Benchmark for P4O6 (P21/m)

Formation energy. Calculations give -1.567 eV/atom with HSE06+D3, -1.615 eV/atom with r²SCAN+D4 and -1.626 eV/atom with r²SCAN+rVV10. Measurements give -1640.1 kJ/mol, or -1.6998 eV/atom (formation enthalpy, derived using P4O10 formation enthalpy of -2983.1 kJ/mol), -1600 kJ/mol, or -1.7 eV/atom (formation enthalpy, bomb combustion calorimetry), -1593 kJ/mol, or -1.651 eV/atom (formation enthalpy, 298 K, relative to red phosphorus) and -1641.2 kJ/mol, or -1.701 eV/atom (formation enthalpy, 298 K).

Density. Calculations give 2.49 g/cm³ with r²SCAN+D3(BJ), 2.42 g/cm³ with r²SCAN+D4, 2.46 g/cm³ with r²SCAN+rVV10 and 2.44 g/cm³ with HSE06+D3. In the lab it is 2.135 g/cm³ (monoclinic) and 2130 kg/m³, or 2.13 g/cm³ (298 K).

Volume. Calculations give 15.09 Å³/atom with PET-MAD-S 1.6+D3(BJ) (machine-learned potential), 14.98 Å³/atom with rev-vdW-DF2, 15.09 Å³/atom with r²SCAN+D4, 14.94 Å³/atom with HSE06+D3, 14.67 Å³/atom with r²SCAN+D3(BJ) and 14.87 Å³/atom with r²SCAN+rVV10. Experiment gives 16.60 Å³/atom (diffraction).

Cohesive energy. Calculations give 4.75 eV/atom with r²SCAN+rVV10. Experiment gives 4393.7 kJ/mol, or 4.5538 eV per atom (298 K).